r2SCAN gives LiPd2VO4 [P4/nmm] a magnetic moment of 0.25 μB/atom.
PBEsol gives Mn3Co5Ni2 [P3m1, No. 156] (remark: doubtful) a magnetic moment of 0.51 μB/atom.
HSE06 gives DyCsSe2 [R-3m, No. 166] a magnetic moment of 1.25 μB/atom.
rev-vdW-DF2+SOC predicts that Cu2CdSnO4 [C2, No. 5] has a magnetic moment of 0.00 μB/atom.
TM gives CsCl-type RhFe (on the lattice of RhGa) a magnetic moment of 2.14 μB/atom. Experimentally, unstrained RhFe (CsCl-type, Pm-3m) has a saturation moment per atom of 1.85 μB (polycrystal, 52.0 at.% Rh; high-temperature ferromagnetic phase, extrapolated to 0 K, magnetization).
MS1 gives Na2MoF6 [P-31m] (+1.5% biaxial strain in the (10-10) plane) a magnetic moment of 0.22 μB/atom.
HSE12s predicts that H4CuO2F2 [C2/m] has a magnetic moment of 0.11 μB/atom.
LDA gives TiAuAg [I4mm] a magnetic moment of 0.00 μB/atom.
PBEsol gives CoNi2Pd [P4/mmm, No. 123] (+2% biaxial strain in the (001) plane) a magnetic moment of 0.83 μB/atom.
LDA gives FeTe [Cmcm, No. 63] (on the lattice of VTe) a magnetic moment of 0.00 μB/atom.
r2SCAN predicts that CrPd2 [Fmmm, No. 69] has a magnetic moment of 0.00 μB/atom.
r2SCAN gives RbFeGaF6 [P312, No. 149] (+2.4% shear strain between [0001] and [1-100]) a magnetic moment of 0.44 μB/atom.
BEEF-vdW predicts that Fe2ZnAl [I4/mmm, No. 139] (spins ferromagnetic) has a magnetic moment of 1.02 μB/atom.
PBEsol gives CoNi5Cu4 [P4/mmm, No. 123] (-2.4% uniaxial strain along [100]) a magnetic moment of 0.29 μB/atom.
r2SCAN gives Fe6Co [R-3m, No. 166] (at 1.5 GPa) a magnetic moment of 2.51 μB/atom.
PBEsol predicts that Fe8Zn [I4/mmm] has a magnetic moment of 1.94 μB/atom.
TASK gives ordered CoNiGe0.5Si0.5 [P4/mmm, No. 123] (on the lattice of Ni2Pd2GeSi) a magnetic moment of 0.28 μB/atom.
HSEsol predicts that CuCr2S4 [P2/m, No. 10] has a magnetic moment of 0.72 μB/atom. Experiment gives CuCr2S4 (thiospinel, Fd-3m) a saturation moment per atom of 0.7143 μB.
r2SCAN predicts that CoO [P42/mmc, No. 131] (remark: doubtful) has a magnetic moment of 0.15 μB/atom.
r²SCAN+rVV10 gives cubic perovskite TlNiF3 [Pm-3m, No. 221] (+2% biaxial strain in the (110) plane) a magnetic moment of 0.00 μB/atom. In experiments on unstrained TlNiF3 (6H, P63/mmc), the saturation moment per atom is 0.084 μB (77 K).
LDA predicts that La2Fe4RhB4 [Fmmm, No. 69] has a magnetic moment of 0.22 μB/atom.
PBEsol predicts that Ti2Pd5Cu [I4/mmm, No. 139] (on the lattice of Mn2Pd5Cu) has a magnetic moment of 0.11 μB/atom.
rev-vdW-DF2 gives VPt2S2Se4 [P-3m1, No. 164] (spins alternating (0001) planes) a magnetic moment of 0.00 μB/atom.
PBE+U predicts that PtFeGe2O6 [Cmmm, No. 65] has a magnetic moment of 0.00 μB/atom.